formula; symmetry; functional; volume [A^3/atom]; experimental value
Al2SbP; R3m; MACE-MPA-0 (machine-learned potential); 24.7; -
monoclinic Co₂VTiSi₂; P2₁/m; DFT (LDA); 11.8; -
titania-II; -; MACE-MPA-0 (machine-learned potential); 10.6; TiO2 (P42/mnm): volume = 10.39 Å³/atom (diffraction)
orthorhombic MoW₂Nb; Imm2; DFT-PBE; 16.4; -
trigonal MoSnSrO₆; P312; DFT-PBEsol; 14.3; -
ceria (cerium(IV) oxide); -; DFT-r2SCAN; 13.4; volume = 13.20 Å³/atom (diffraction)
monoclinic GaAl₅NP₂As₃; Cm; DFT-r2SCAN; 19.8; -
monoclinic Nb₂VTaO₁₀; Pm; DFT-PBEsol; 16.3; -
orthorhombic NbZrHfN₃; Imm2; DFT-PBEsol; 11.2; -
M-type lutetium tantalate; -; SevenNet-l3i5 (machine-learned potential); 12.0; LuTaO4 (P2/c): volume = 11.92 Å³/atom (diffraction)
tetragonal Cu₃Ba₂LuO₆; P4/mmm; DFT-PBEsol; 14.2; volume = 14.55 Å³/atom (diffraction)
cubic AuNb; Pm3̄m; DFT-PBEsol; 17.6; -
lautite (CuAsS); -; RPBE; 21.3; volume = 19.37 Å³/atom (diffraction)
SnSiGe2; Cm; DFT-PBE; 25.6; -
Ba4ZrPb3O12; Im-3m; SevenNet-0 (machine-learned potential); 16.2; -
In2MoO6; P42/mnm; DFT-r2SCAN; 12.3; -